DFT results

MoSSe in P-6m2, (0001)-plane biaxial strain: +1.6% / PBE+D3(BJ) / unit-cell parameter a 3.262 angstrom / c-axis length 12.33 angstrom / ρ 6.052 g/cm³ / ⟨d_NN⟩ 2.475 angstrom / d_min(Se–first shell) 2.524 angstrom / longest Se bond length in the first coordination shell 2.524 angstrom
WPO5 in Pnma, +2% strain applied along the [010] axis / PBEsol / unit-cell parameter a 11.19 angstrom / b-axis length 5.430 angstrom / c-axis length 6.575 angstrom / ρ 4.903 g/cm³ / ⟨d_NN⟩ 1.627 angstrom / d_min(O–first shell) 1.526 angstrom; vs observed: WPO5 (Pnma): a = 11.188, b = 5.228, c = 6.558 Å (single crystal, single-crystal X-ray diffraction at room temperature, on the paper's own axes)
GaFe6YGe5 in P6mm / PBE / unit-cell parameter a 5.092 angstrom / c-axis length 8.145 angstrom
ordered Cd0.5Hg0.5Te in P3m1 / PBE / unit-cell parameter a 4.691 angstrom / c-axis length 7.687 angstrom / ρ 6.441 g/cm³ / ⟨d_NN⟩ 2.874 angstrom
Mo2W2S3Se5 in P3m1, P = 4 GPa / PBE+D3(BJ) / unit-cell parameter a 3.191 angstrom / c-axis length 24.13 angstrom / ρ 8.201 g/cm³ / ⟨d_NN⟩ 2.454 angstrom / d_min(W–first shell) 2.401 angstrom / longest W bond length in the first coordination shell 2.521 angstrom
tetragonal TiSrO3 in I4/mcm, -1.5% strain applied along the [001] axis / PBEsol / unit-cell parameter a 5.520 angstrom / c-axis length 7.699 angstrom / ρ 5.196 g/cm³ / ⟨d_NN⟩ 2.081 angstrom / d_min(O–first shell) 1.925 angstrom / longest O bond length in the first coordination shell 1.956 angstrom; vs observed: unstrained TiSrO3 (I4/mcm): a = 5.511, c = 7.796 Å (diffraction); unstrained TiSrO3 (cubic, Pm-3m): density 5.11 g/cm³
PtSbF in P3m1, P = 2 GPa / rev-vdW-DF2 / unit-cell parameter a 3.710 angstrom / c-axis length 4.514 angstrom / ρ 10.36 g/cm³ / ⟨d_NN⟩ 2.532 angstrom / ⟨d⟩ from the Sb site to its 3 NNs 2.600 angstrom
Cu7Ag2Au3 in P-4m2 / PBEsol / unit-cell parameter a 3.770 angstrom / c-axis length 11.54 angstrom / ρ 12.67 g/cm³ / ⟨d_NN⟩ 2.636 angstrom
ZrTi5N4O6 in Cm / PBE / unit-cell parameter a 10.02 angstrom / b-axis length 3.887 angstrom / c-axis length 9.982 angstrom / ρ 4.122 g/cm³ / ⟨d_NN⟩ 1.977 angstrom / conventional unit cell angle β 90.65 deg
PbSiS3 in R3c, +2% strain applied along the [0001] axis / PBEsol / unit-cell parameter a 6.568 angstrom / c-axis length 21.68 angstrom / ρ 4.077 g/cm³ / ⟨d_NN⟩ 2.216 angstrom / d_min(S–first shell) 2.047 angstrom / longest S bond length in the first coordination shell 2.047 angstrom
ordered Hf0.75Ti0.25B in Cmmm, P = 3 GPa / PBEsol / unit-cell parameter a 6.641 angstrom / b-axis length 9.404 angstrom / c-axis length 3.334 angstrom / ρ 9.993 g/cm³ / ⟨d_NN⟩ 2.319 angstrom / d_min(Hf–first shell) 2.353 angstrom
GdBaSi4 in Immm, (010)-plane biaxial strain: +2% / PBEsol / unit-cell parameter a 3.988 angstrom / b-axis length 7.287 angstrom / c-axis length 9.194 angstrom / ρ 5.058 g/cm³ / ⟨d_NN⟩ 2.648 angstrom / d_min(Gd–first shell) 3.155 angstrom
Sn2Pb2S3Te in Pmmm / PBE / unit-cell parameter a 4.291 angstrom / b-axis length 6.095 angstrom / c-axis length 8.606 angstrom / ρ 6.460 g/cm³ / ⟨d_NN⟩ 2.987 angstrom
Zn2CdMg3O6 in P3m1 / PBE / unit-cell parameter a 3.343 angstrom / c-axis length 16.11 angstrom / ρ 4.388 g/cm³ / ⟨d_NN⟩ 2.010 angstrom / d_min(Cd–first shell) 2.163 angstrom / longest Cd bond length in the first coordination shell 2.264 angstrom
GeSb2Se4 in I-4m2 / LDA / unit-cell parameter a 5.607 angstrom / c-axis length 11.05 angstrom / ρ 6.042 g/cm³ / ⟨d_NN⟩ 2.767 angstrom / d_min(Se–first shell) 2.718 angstrom / longest Se bond length in the first coordination shell 2.822 angstrom
SnGeTe2 in Pmn21 / rVV10 / unit-cell parameter a 4.399 angstrom / b-axis length 12.26 angstrom / c-axis length 4.747 angstrom / ρ 5.794 g/cm³ / ⟨d_NN⟩ 2.912 angstrom / d_min(Te–first shell) 2.807 angstrom
WSiC2 in P3m1, (0001)-plane biaxial strain: -0.75% / PBEsol / unit-cell parameter a 3.066 angstrom / c-axis length 22.27 angstrom / ρ 8.647 g/cm³ / ⟨d_NN⟩ 1.926 angstrom / d_min(W–first shell) 1.973 angstrom / longest W bond length in the first coordination shell 2.104 angstrom
Fe2Hf3Si3 in Cmcm / PBE / unit-cell parameter a 3.839 angstrom / b-axis length 9.925 angstrom / c-axis length 12.84 angstrom
Al10WNb in R-3, +1% strain applied along the [0001] axis / r2SCAN / unit-cell parameter a 4.935 angstrom / c-axis length 26.61 angstrom / ρ 4.851 g/cm³ / ⟨d_NN⟩ 2.724 angstrom / d_min(Al–first shell) 2.715 angstrom / longest Al bond length in the first coordination shell 2.904 angstrom
MnLi2F6 in P-3m1, (0001)-plane biaxial strain: -1% / PBEsol / unit-cell parameter a 8.411 angstrom / c-axis length 4.408 angstrom / ρ 3.372 g/cm³ / ⟨d_NN⟩ 1.850 angstrom / d_min(Li–first shell) 1.966 angstrom / longest Li bond length in the first coordination shell 2.067 angstrom; vs observed: unstrained MnLi2F6 (P-3m1): a = 8.42, c = 4.59 Å (diffraction)
AuI in P42/ncm, (001)-plane biaxial strain: +1.5% / PBE+D3(BJ) / unit-cell parameter a 4.334 angstrom / c-axis length 13.56 angstrom / ρ 8.445 g/cm³ / ⟨d_NN⟩ 2.629 angstrom / d_min(Au–first shell) 2.629 angstrom / longest Au bond length in the first coordination shell 2.629 angstrom; vs observed: unstrained AuI (AuI type, tetragonal, P42/ncm): a = 4.35 Å; unstrained AuI (P42/ncm): density 8.25 g/cm³ (293 K, pycnometry)
NiPtRu2Ge4 in Pm, +2% strain applied along the [100] axis / PBEsol / unit-cell parameter a 5.847 angstrom / b-axis length 3.169 angstrom / c-axis length 12.66 angstrom / ρ 10.57 g/cm³ / ⟨d_NN⟩ 2.436 angstrom / d_min(Pt–first shell) 2.477 angstrom
Ga3In2Sc3 in P-6m2 / LDA / unit-cell parameter a 6.309 angstrom / c-axis length 4.580 angstrom / ρ 6.035 g/cm³ / ⟨d_NN⟩ 2.869 angstrom / d_min(In–first shell) 2.944 angstrom / longest In bond length in the first coordination shell 3.161 angstrom
GaInBSb3 in Cm, +2% strain applied along the [010] axis / PBE / unit-cell parameter a 22.69 angstrom / b-axis length 4.281 angstrom / c-axis length 6.882 angstrom / ρ 5.571 g/cm³ / ⟨d_NN⟩ 2.521 angstrom / d_min(In–first shell) 2.778 angstrom